{"compound": "LiAuGe", "space_group": "P63/mmc", "method": "DFT-PBEsol", "total magnetic moment per atom [Bohr magnetons per atom]": 0.0}
{"compound": "ordered Hf0.5Ti0.5SnO3", "space_group": "No. 146", "method": "DFT-HSE06", "computed minimum vertical gap between the valence and conduction bands [eV]": 2.89}
{"compound": "InAl4As5", "space_group": "P21", "system": "(001) surface", "method": "r2SCAN+rVV10", "E_surf [J/m^2]": 0.9}
{"compound": "ScB2C2", "space_group": "No. 127", "method": "DFT-r2SCAN", "volume [Å³ per atom]": 9}
{"compound": "Si2O3CN2", "space_group": "No. 155", "method": "r2SCAN+rVV10", "heat of formation [eV/atom]": -1.8}
{"compound": "CdRbAsTe3", "space_group": "No. 31", "method": "DFT-r2SCAN", "volume [Å³ per atom]": 40}
{"compound": "Al3BC", "space_group": "No. 194", "method": "DFT-r2SCAN", "mass per unit volume [g/cm3]": 2.85, "cohesive energy E_c [eV/atom]": 5.11}
{"compound": "InSn", "space_group": "P4/mmm", "method": "r2SCAN+rVV10", "mass per unit volume [g/cm3]": 7.40, "decomposition energy (negative if stable) [meV atom⁻¹]": 90, "cohesive energy E_c [eV/atom]": 2.97, "density of states at the Fermi energy [per eV per atom]": 0.47}
{"compound": "γ-V2LiO5", "measured": "volume = 11.66 Å³/atom (diffraction)", "method": "r2SCAN+U", "volume [Å³ per atom]": 12}
{"compound": "ordered Cu2Te2.5Se0.5(201)", "space_group": "No. 59", "method": "DFT-r2SCAN", "WF [eV]": 5.1}
{"compound": "V2Ti4Bi3K3O18", "space_group": "No. 6", "method": "DFT-r2SCAN", "shear modulus μ [GPa]": 42, "elastic modulus [GPa]": 105}
{"compound": "Mg3Cr2Si3O12", "space_group": "Ia-3d", "method": "r2SCAN+U", "remark": "the magnetic order is undecided", "total magnetic moment per atom [Bohr magnetons per atom]": 0.0}
{"compound": "PtInSe3", "space_group": "P-3m1", "method": "DFT-HSE06", "computed E_gap [eV]": 0.4}
{"compound": "ordered Ta0.5Nb0.5MoCN", "space_group": "No. 25", "method": "DFT-r2SCAN", "volume [Å³ per atom]": 11}
{"compound": "Ti3InO", "space_group": "Cmcm", "system": "(130) surface", "method": "DFT-r2SCAN", "WF [eV]": 3.9}
{"compound": "Zn2HgTe3", "space_group": "No. 36", "method": "DFT-HSE06", "volume [Å³ per atom]": 31}
{"compound": "Ga2In6Sr3BaGe15(01-12)", "space_group": "No. 146", "method": "DFT-r2SCAN", "remark": "may be polar", "E_surf [J/m^2]": 0.7}
{"compound": "ordered Zr0.5Ti0.5O2", "space_group": "No. 88", "method": "DFT-r2SCAN", "ε_∞ (r2SCAN)": 5.52}
{"compound": "KTlIn2Te4", "space_group": "I422", "method": "r2SCAN+rVV10", "mass per unit volume [g/cm3]": 6.17, "decomposition energy (negative if stable) [meV atom⁻¹]": -5, "cohesive energy E_c [eV/atom]": 3.01}
{"compound": "AlGaScN3", "space_group": "No. 9", "method": "DFT-r2SCAN", "ion-clamped dielectric constant": 5.36, "min ω_opt(Γ) [cm⁻¹]": 171, "ω_max(Γ) with LO–TO splitting [cm⁻¹]": 811, "average frequency ω_avg of the polar lattice vibrations [cm⁻¹]": 473}
{"compound": "perovskite TiCdO3", "space_group": "No. 62", "system": "gap: HSE06, wavelength: 589, thickness: 500", "method": "DFT-r2SCAN", "computed Kane parameter E_p for the transition across the lowest direct bandgap [eV]": 0.00}
{"compound": "AgNa2PS4", "space_group": "No. 4", "method": "r2SCAN with the gap of HSE06, with independent particles", "film extinction coefficient at 193 nm": 1.34, "thin-film refractive index (n) at λ = 193 nm": 2.35}
{"compound": "Be3B8O6N6", "space_group": "No. 25", "system": "temperature: 300", "method": "Boltzmann equation in r2SCAN", "average κ_L at 300 K (BTE, r2SCAN) [W/(m K)]": 26.64, "smallest eigenvalue of the κ_L tensor at 300 K (r2SCAN-BTE) [W/(m K)]": 9.32, "anisotropy factor κ_lat(max)/κ_lat(min) at T = 300 K from the BTE with the r2SCAN meta-GGA": 5.76, "⟨Γ/ω⟩ (phonon BTE, r2SCAN, 300 K) [%]": 1.64, "relative coherence contribution to the lattice thermal conductivity at 300 K (BTE, r2SCAN) [%]": 3.14}
{"compound": "VTiB2", "space_group": "No. 11", "method": "DFT-r2SCAN", "total magnetic moment per atom [Bohr magnetons per atom]": 0.0}
{"compound": "Be5CdSe6", "space_group": "No. 115", "system": "carriers: holes", "method": "a thermal average over PBEsol's bands (fitted to HSE06's, with spin-orbit coupling)", "hole conductivity effective mass (HSE06 bands) [m0]": 1.000}
{"compound": "ordered Cs1.5K0.5PdC2", "space_group": "No. 8", "method": "DFT-r2SCAN", "total magnetic moment per atom [Bohr magnetons per atom]": 0.0}
{"compound": "TbZrSe2", "space_group": "R-3m", "method": "DFT-r2SCAN", "volume [Å³ per atom]": 22}
{"compound": "RuY3Se2(010)", "space_group": "No. 71", "method": "DFT-r2SCAN", "E_surf [J/m^2]": 0.7}
{"compound": "Rb2Zn5O6", "space_group": "P-4m2", "method": "DFT-HSE06", "total magnetic moment per atom [Bohr magnetons per atom]": 0.0}
{"compound": "LiCrTe2O6(100)", "space_group": "No. 122", "method": "r2SCAN+U", "ionisation energy [eV]": 5.4}
{"compound": "HgB2Se2", "space_group": "No. 164", "method": "r2SCAN+rVV10", "total magnetic moment per atom [Bohr magnetons per atom]": 0.0}
{"compound": "In3O4", "space_group": "No. 227", "method": "DFT-r2SCAN", "mass per unit volume [g/cm3]": 6.82, "decomposition energy (negative if stable) [meV atom⁻¹]": 116, "cohesive energy E_c [eV/atom]": 4.28, "density of states at the Fermi energy [per eV per atom]": 0.19}